Simulation summary

When PdAuSn$_2$ (No. 164) (+1% [0001] uniaxial strain) is calculated with CHGNet 0.3.0 (machine-learned potential), the energy relative to the unstrained cell is 0.228 meV/atom and the uniaxial stress, positive in tension is 0.241 GPa.
When Sc$_2$FeBiO$_6$ (No. 146) is calculated with SevenNet-0 (machine-learned potential), the lowest optical phonon at the zone centre (negative if imaginary) is 105.2 cm⁻¹.
As measured, unstrained Cs3ZnCl5 (I4/mcm) has a = 9.242, c = 14.493 Å (292 K, diffraction). When Cs3ZnCl5 (I4/mcm) (+1.5% uniaxial strain along [110]) is calculated with DFT-PBEsol, the lattice constant a is 9.200 Å, the lattice constant c is 14.25 Å, the density is 3.533 g/cm³, the mean distance to the nearest neighbour is 2.781 Å, the shortest distance from Zn to its first shell of neighbours is 2.254 Å and the longest distance from Zn to its first shell of neighbours is 2.256 Å.
When L12 Fe$_3$Ni (No. 221) is calculated with DFT-PBEsol (remark: doubtful), the longitudinal speed of sound in a polycrystal is 5.912 km/s, the transverse speed of sound in a polycrystal is 3.323 km/s and the elastic Debye temperature is 502.0 K.
When FeCoNi (No. 10) is calculated with MACE-MPA-0 (machine-learned potential), the volume is 11.4 Å³/atom.
We ran DFT-PBE on WRu (No. 166) and found that its density of states within about 0.4 eV of the Fermi level is 0.950 states/eV per atom.
Experimentally, GeBi2Te4 (R-3m) at ambient pressure has an optical gap of 0.23 eV (298 K). We ran DFT-HSE06 on GeBi$_2$Te$_4$ (No. 166) (at 1.5 GPa) and found that its calculated smallest direct gap is 0.756 eV.
We ran PET-OMat-S (machine-learned potential) on YOs2Si2 (I4/mmm) and found that its volume is 16.9 Å³/atom.
We ran DFT-PBEsol on ScInAlGaO$_6$ (No. 146) (-2.25% biaxial strain parallel to (0001)) (remark: doubtful) and found that its strain normal to the (0001) plane is 1.861 %.
We ran SevenNet-0 (machine-learned potential) on CoAgAl (P3m1) and found that its volume is 14.1 Å³/atom.
We ran MACE-MPA-0 (machine-learned potential) on KBiO$_2$ (No. 166) and found that its shear modulus (Hill average) is 34.23 GPa, its Young's modulus (Hill average) is 87.73 GPa, its elastic constant C11 is 128.0 GPa, its elastic constant C12 is 45.40 GPa, its elastic constant C13 is 37.99 GPa and its elastic constant C33 is 106.8 GPa.
We ran DFT-PBEsol on MgCdHgTe$_3$ (No. 156) and found that its elastic constant C33 is 62.42 GPa, its elastic constant C44 is 11.09 GPa, its Poisson's ratio (Hill average) is 0.352, its longitudinal speed of sound in a polycrystal is 3.132 km/s, its transverse speed of sound in a polycrystal is 1.496 km/s and its elastic Debye temperature is 154.4 K.